Computed values

Experiment gives unstrained HfGeO4 (I41/a) a volume of 10.34 Å³/atom (diffraction). Within DFT (r2SCAN), hafnium germanate in Cmmm (-1.2% (100) biaxial strain) is found to have a mean atomic volume of 10.7 Å³ per atom. Within rSCAN, magnesium yttrium bismuth oxide (Mg2YBiO6) in R3 is found to have a mean atomic volume of 12.1 Å³ per atom. Within DFT (PBEsol), hafnium zirconium titanium nitride (Hf2ZrTiN4) in C2/m (uniaxial strain ε = -2% along [100]) is found to have a mean atomic volume of 11.0 Å³ per atom. Within DFT (r2SCAN), Li10SnP2S12 in P4_2mc is found to have a mean atomic volume of 19.8 Å³ per atom. Measurements on unstrained PtTe2 (P-3m1) find a volume of 24.43 Å³/atom (diffraction). PtTe2 in P-3m1 (+1% biaxial strain in the (0001) plane) was studied in DFT-LDA, where its mean atomic volume equals 24.1 Å³ per atom. C4H4N6S5 in P2_1/c was studied in r2SCAN+D3(BJ), where its mean atomic volume equals 12.4 Å³ per atom. Nb3VSe10 in Pm (-1% biaxial strain in the (001) plane) was studied in r2SCAN+D3(BJ), where its mean atomic volume equals 25.4 Å³ per atom. cadmium mercury telluride (Cd2HgTe3) in I4/mmm was studied in DFT (PBEsol), where its mean atomic volume equals 27.1 Å³ per atom.